Computed values

Task: estimate the r2SCAN result for Li₃Hg in Fm-3m, no. 225.
Answer: stiffness matrix element C11 29.4 GPa, stiffness matrix element C12 26.0 GPa and stiffness matrix element C44 21.1 GPa

Q: What does r2SCAN give for Mg2AgGa2 in P4/mbm?
A: The stiffness matrix element C11 is 120 GPa, the stiffness matrix element C12 is 56.5 GPa, the stiffness matrix element C13 is 34.7 GPa, the stiffness matrix element C33 is 100 GPa, the stiffness matrix element C44 is 17.9 GPa and the stiffness matrix element C66 is 35.8 GPa.

Task: estimate the r2SCAN result for Ti₆WSn in Amm2, no. 38.
Answer: stiffness matrix element C44 77.8 GPa, stiffness matrix element C55 32.9 GPa and stiffness matrix element C66 66.1 GPa

Q: What does r2SCAN give for Sc₂Zr₃C₄ in C2/m, no. 12?
A: The stiffness matrix element C11 is 319 GPa, the stiffness matrix element C12 is 85.6 GPa, the stiffness matrix element C13 is 72.6 GPa, the stiffness matrix element C22 is 339 GPa, the stiffness matrix element C23 is 65.3 GPa and the stiffness matrix element C33 is 310 GPa.

Q: What does r2SCAN give for YbFe4Al8 in I4/mmm?
A: The stiffness matrix element C11 is 270 GPa, the stiffness matrix element C12 is 29.4 GPa, the stiffness matrix element C13 is 39.8 GPa, the stiffness matrix element C33 is 260 GPa, the stiffness matrix element C44 is 67.9 GPa and the stiffness matrix element C66 is 71.1 GPa.

Q: What does r2SCAN+U give for Zr2MoO6 in P-1?
A: The stiffness matrix element C11 is 441 GPa, the stiffness matrix element C12 is 182 GPa, the stiffness matrix element C13 is 153 GPa, the stiffness matrix element C22 is 260 GPa, the stiffness matrix element C23 is 178 GPa and the stiffness matrix element C33 is 386 GPa.

Q: What does r2SCAN+U give for Co2AlO4 in Imma?
A: The stiffness matrix element C11 is 361 GPa, the stiffness matrix element C12 is 106 GPa, the stiffness matrix element C13 is 164 GPa, the stiffness matrix element C22 is 356 GPa, the stiffness matrix element C23 is 177 GPa and the stiffness matrix element C33 is 296 GPa.

Q: What does r2SCAN give for LuCoC in P4₂/mmc, no. 131?
A: The stiffness matrix element C11 is 367 GPa, the stiffness matrix element C12 is 51.1 GPa, the stiffness matrix element C13 is 74.7 GPa, the stiffness matrix element C33 is 204 GPa, the stiffness matrix element C44 is 55.8 GPa and the stiffness matrix element C66 is 44.1 GPa.

Task: estimate the r2SCAN result for Hf₂Te in C2/m, no. 12.
Answer: stiffness matrix element C44 62.6 GPa, stiffness matrix element C55 33.0 GPa, stiffness matrix element C66 50.7 GPa, stiffness matrix element C15 -6.3 GPa, stiffness matrix element C25 3.1 GPa and stiffness matrix element C35 -1.1 GPa

Q: What does r2SCAN give for Y3Rh2AuZn3 in P-62m?
A: The stiffness matrix element C11 is 145 GPa, the stiffness matrix element C12 is 76.9 GPa, the stiffness matrix element C13 is 83.0 GPa, the stiffness matrix element C33 is 136 GPa and the stiffness matrix element C44 is 43.3 GPa.

Task: estimate the r2SCAN result for VCr₂Ga₂ in C2/m, no. 12.
Answer: stiffness matrix element C44 100 GPa, stiffness matrix element C55 81.7 GPa, stiffness matrix element C66 118 GPa, stiffness matrix element C15 -7.9 GPa, stiffness matrix element C25 16.1 GPa and stiffness matrix element C35 -11.9 GPa

Task: estimate the r2SCAN result for Ni₃Pd₃Pt in R-3, no. 148.
Answer: stiffness matrix element C15 18.9 GPa

Task: estimate the r2SCAN+rVV10 result for C₁₆H₁₀AuN₆NaS₆ in P2₁/c, no. 14.
Answer: stiffness matrix element C11 40.8 GPa, stiffness matrix element C12 12.5 GPa, stiffness matrix element C13 9.9 GPa, stiffness matrix element C22 18.2 GPa, stiffness matrix element C23 11.3 GPa and stiffness matrix element C33 16.3 GPa

Q: What does r2SCAN give for LaScZnGa in F-43m, no. 216?
A: The stiffness matrix element C11 is 95.7 GPa, the stiffness matrix element C12 is 49.7 GPa and the stiffness matrix element C44 is 52.7 GPa.

Q: What does r2SCAN+rVV10 give for PtIr2Te6 in C2/m?
A: The stiffness matrix element C46 is 5.9 GPa.

Q: What does r2SCAN give for Ca₃Ga₂P₄ in C2/c, no. 15?
A: The stiffness matrix element C11 is 114 GPa, the stiffness matrix element C12 is 30.9 GPa, the stiffness matrix element C13 is 39.0 GPa, the stiffness matrix element C22 is 140 GPa, the stiffness matrix element C23 is 34.0 GPa and the stiffness matrix element C33 is 92.2 GPa.

Task: estimate the r2SCAN result for Hf₂Ga₂Al in Fdd2, no. 43.
Answer: stiffness matrix element C44 77.4 GPa, stiffness matrix element C55 86.2 GPa and stiffness matrix element C66 69.3 GPa

Q: What does r2SCAN+U give for Ba3Hf2MoO9 in C2/m?
A: The stiffness matrix element C44 is 112 GPa, the stiffness matrix element C55 is 112 GPa, the stiffness matrix element C66 is 94.5 GPa, the stiffness matrix element C15 is -13.6 GPa, the stiffness matrix element C25 is 14.9 GPa and the stiffness matrix element C35 is 10.4 GPa.

Q: What does r2SCAN+rVV10 give for C₁₅H₂₂O₃ in P1, no. 1?
A: The stiffness matrix element C11 is 20.2 GPa, the stiffness matrix element C12 is 6.3 GPa, the stiffness matrix element C13 is 11.2 GPa, the stiffness matrix element C22 is 21.7 GPa, the stiffness matrix element C23 is 5.7 GPa and the stiffness matrix element C33 is 23.5 GPa.

Task: estimate the r2SCAN result for Ca₂CuAu₂ in Immm, no. 71.
Answer: stiffness matrix element C44 23.0 GPa, stiffness matrix element C55 17.6 GPa and stiffness matrix element C66 44.5 GPa

Q: What does r2SCAN+rVV10 give for C₁₄H₁₈N₄O₂S₂Si in C2, no. 5?
A: The stiffness matrix element C44 is 0.2 GPa, the stiffness matrix element C55 is 6.4 GPa, the stiffness matrix element C66 is 6.3 GPa, the stiffness matrix element C15 is -3.2 GPa, the stiffness matrix element C25 is -2.5 GPa and the stiffness matrix element C35 is 0.7 GPa.

Task: estimate the r2SCAN result for Zr₃Ir₂AuAl₃ in P-62m, no. 189.
Answer: stiffness matrix element C11 261 GPa, stiffness matrix element C12 99.0 GPa, stiffness matrix element C13 148 GPa, stiffness matrix element C33 182 GPa and stiffness matrix element C44 96.1 GPa

Experimentally, GeO2 (P3121) has a C11 of 64 GPa (single crystal, Brillouin scattering), a C12 of 22 GPa (single crystal, Brillouin scattering), a C13 of 32 GPa (single crystal, Brillouin scattering), a C33 of 118 GPa (single crystal, Brillouin scattering) and a C44 of 38.6 GPa (single crystal, Brillouin scattering).
Q: What does r2SCAN give for α-quartz germania?
A: The stiffness matrix element C11 is 62.7 GPa, the stiffness matrix element C12 is 23.6 GPa, the stiffness matrix element C13 is 25.3 GPa, the stiffness matrix element C33 is 112 GPa, the stiffness matrix element C44 is 34.6 GPa and the stiffness matrix element C14 is -0.2 GPa.

Q: What does r2SCAN+rVV10 give for SrZn₂Sb₂ in P-3m1, no. 164?
A: The stiffness matrix element C11 is 99.6 GPa, the stiffness matrix element C12 is 30.5 GPa, the stiffness matrix element C13 is 27.0 GPa, the stiffness matrix element C33 is 83.4 GPa, the stiffness matrix element C44 is 6.5 GPa and the stiffness matrix element C14 is 2.6 GPa.

Q: What does r2SCAN give for Hf₂Pd₉Au in P4/mmm, no. 123?
A: The stiffness matrix element C11 is 246 GPa, the stiffness matrix element C12 is 149 GPa, the stiffness matrix element C13 is 150 GPa, the stiffness matrix element C33 is 243 GPa, the stiffness matrix element C44 is 90.8 GPa and the stiffness matrix element C66 is 100 GPa.

Task: estimate the r2SCAN+rVV10 result for C₄H₁₀N₄O₆ in P2₁/c, no. 14.
Answer: stiffness matrix element C46 2.6 GPa

Task: estimate the r2SCAN result for Ti₈C₂N in C2/m, no. 12.
Answer: stiffness matrix element C46 -6.2 GPa

Q: What does r2SCAN give for Y₂NiZn in P2₁/m, no. 11?
A: The stiffness matrix element C46 is 1.2 GPa.

Q: What does r2SCAN give for Sc4PdAu2Ga in R-3m?
A: The stiffness matrix element C11 is 169 GPa, the stiffness matrix element C12 is 86.5 GPa, the stiffness matrix element C13 is 71.7 GPa, the stiffness matrix element C33 is 185 GPa, the stiffness matrix element C44 is 37.3 GPa and the stiffness matrix element C14 is -13.4 GPa.

Task: estimate the r2SCAN result for ScMg₂Pd₂Zn₂ in C2/m, no. 12.
Answer: stiffness matrix element C11 161 GPa, stiffness matrix element C12 66.0 GPa, stiffness matrix element C13 42.8 GPa, stiffness matrix element C22 162 GPa, stiffness matrix element C23 43.7 GPa and stiffness matrix element C33 154 GPa

Q: What does r2SCAN+rVV10 give for C₁₆H₁₄Cl₂N₂O₂ in P-1, no. 2?
A: The stiffness matrix element C45 is -4.4 GPa, the stiffness matrix element C46 is 0.5 GPa and the stiffness matrix element C56 is -1.7 GPa.

Task: estimate the r2SCAN result for ZrPt₂Si₂ in P4/nmm, no. 129.
Answer: stiffness matrix element C11 263 GPa, stiffness matrix element C12 139 GPa, stiffness matrix element C13 148 GPa, stiffness matrix element C33 329 GPa, stiffness matrix element C44 83.0 GPa and stiffness matrix element C66 42.3 GPa